DFT results

Ni2ZrGe2 (space group I4/mmm) by AM05 → formation energy per atom -0.64 eV/atom
ZnSr₄ (space group I4/mmm, #139) by AM05 → frequency of the lowest Γ-point optical mode (negative values denote imaginary frequencies) 49.55 cm^-1
BaPtZnGa2 (space group I-4m2) by PET-MAD-S 1.6 (machine-learned potential) → formation energy per atom -0.62 eV/atom
PbSiC (space group Imm2, #44) by rMS-RPBEl → formation energy per atom 0.97 eV/atom
Ca2ThTe2S2 (space group Cmmm) by GGA-PBEsol → hole effective mass (harmonic mean over directions) 0.341 m_e, shear modulus (VRH average) 18.97 GPa, Young's modulus E in the Hill approximation 48.91 GPa, highest zone-center phonon frequency of the computed cell 252.1 cm^-1, energy relative to the composition-weighted average of Ca₂ThTe₄ and Ca₂ThS₄ in their Cmmm forms 37.96 meV per atom, ν_VRH 0.289
Bi₂NbTa (space group Pmm2, #25) by HSE06 → formation energy per atom 0.33 eV/atom
AlCa (space group Cmcm, #63), in the SrAl lattice by GGA-PBEsol → average nearest-neighbor distance 3.028 angstrom, ⟨d⟩ from the Ca site to its 7 NNs 3.442 angstrom
Zn₃Ca₂STe₄ (space group R3m, #160) by r2SCAN-L → calculated minimum direct energy gap 1.504 eV
GaIn₃P₄ (space group Amm2, #38), in the In₃GaAs₄ lattice by r2SCANh → calculated band gap Eg 0.92 eV [measured: In0.75Ga0.25P (P63mc): band gap 1.6 eV (nanostructure, 10 K, photoluminescence assigned to band-to-band emission)]
Zn₃CdSe₂STe (space group Cm, #8) by PET-OMAD-S (machine-learned potential) (remark: without LO-TO splitting) → highest Γ-point phonon frequency 271 cm^-1
InLa₂CaN (space group P4/mmm, #123) by HSE06 → frequency of the lowest Γ-point optical mode (negative values denote imaginary frequencies) 49.13 cm^-1
MgScZr (space group P3m1) by GGA-PBEsol → ρλ perpendicular to the c-axis 13.07 10⁻¹⁶ Ω m², ρ0 × λ (∥ c) 20.20 10⁻¹⁶ Ω m², ν_VRH 0.291, polycrystalline longitudinal sound velocity 5.029 km s⁻¹, transverse wave speed cT in a polycrystalline solid 2.729 km s⁻¹, Debye temperature from elastic wave velocities 319.5 K
Fe₂CaAs₂ (space group P3̄m1, #164) by GGA-PBEsol (remark: not the ground state) → magnetization M 0.60 Bohr magnetons per atom
LiCa2PSe (space group P4/mmm), -4.5% biaxial strain in the (001) plane, other dimensions held by r²SCAN → frequency of the lowest Γ-point optical mode (negative values denote imaginary frequencies) -84.64 cm^-1, ⟨ε∞⟩ 6.193, n∞ (orientational average) 2.489
VRuCoSi3 (space group R3m) by HSE06 → electronic density of states near the Fermi level (within about 0.2 eV) 0.382 states/eV per atom, shear modulus (VRH average) 58.38 GPa, Young's modulus E in the Hill approximation 159.3 GPa, elastic constant C11 267.5 GPa, elastic constant C12 183.9 GPa, elastic constant C13 132.2 GPa
Pt₂Re (space group Cmcm, #63) by HSE06 → V/N 14.7 Å^3/atom
Sc4Ga2N (space group I4/mmm), on the lattice of Y4Ga2N by r²SCAN → calculated band gap Eg 0.00 eV
AlLiNa₂H₆ (space group Fm3̄m, #225) by r2SCAN+D3(BJ)-ATM → formation energy per atom -0.32 eV/atom
Al₄NP₂As (space group Pmm2, #25), -0.5% uniaxial deformation along [001] by LDA → energy relative to the unstrained structure 0.114 meV per atom, applied uniaxial stress (σ > 0 for tension) -0.368 GPa
CsHO (space group Cmc2₁, #36), -3% (001) biaxial strain by LDA → frequency of the lowest Γ-point optical mode (negative values denote imaginary frequencies) 81.40 cm^-1
SnPb₂Mg₂S₅ (space group R3m, #160) by MS0 → conduction-band effective mass 0.35 m_e
Ga₃AuSr (space group I4mm, #107), in the SrNiGa₃ lattice by GGA-PBEsol → basal-plane resistivity due to electron-phonon scattering at 300 K 13.14 uOhm cm, phonon-limited electrical resistivity ρc at 300 K 16.86 uOhm cm, EPC constant λ 0.434, electronic mean free path ℓ at 300 K 9.636 nm
AuNbHf₂ (space group P4/mmm, #123) by PET-OMat-S (machine-learned potential) → V/N 19.8 Å^3/atom
AgRu₂Ta (space group I4̄m2, #119) by GGA-PBEsol (remark: doubtful) → basal-plane resistivity due to electron-phonon scattering at 300 K 92.75 uOhm cm, phonon-limited electrical resistivity ρc at 300 K 126.9 uOhm cm, EPC constant λ 1.385, electronic mean free path ℓ at 300 K 1.336 nm
Al₃AgZr₂ (space group R3̄m, #166) by r2SCAN+SOC → electronic density of states near the Fermi level (within about 0.2 eV) 0.762 states/eV per atom
Cd2Zn2SSe3 (space group P3m1) by LDA → Debye temperature from elastic wave velocities 231.9 K
MoW₄C₄ (space group I4/m, #87) by r²SCAN → formation energy per atom 0.11 eV/atom
Ti3Pt3GeSi2 (space group Imm2) by BEEF-vdW → formation energy per atom -0.82 eV/atom
Ga₂ScLa₂ (space group Immm, #71) by GGA-PBEsol → incompressibility 55 GPa
CoFe₅Te₆ (space group R3̄, #148) by GGA-PBEsol (remark: doubtful) → magnetization M 0.51 Bohr magnetons per atom
Sn2Cd2Se3Te (space group Pm) by GGA-PBEsol → V/N 31.0 Å^3/atom
CaCdZn2S4 (space group Amm2), +1.5% uniaxial strain along [100], other dimensions held by r2SCAN+D4 → ⟨ε∞⟩ 5.013, n∞ (orientational average) 2.239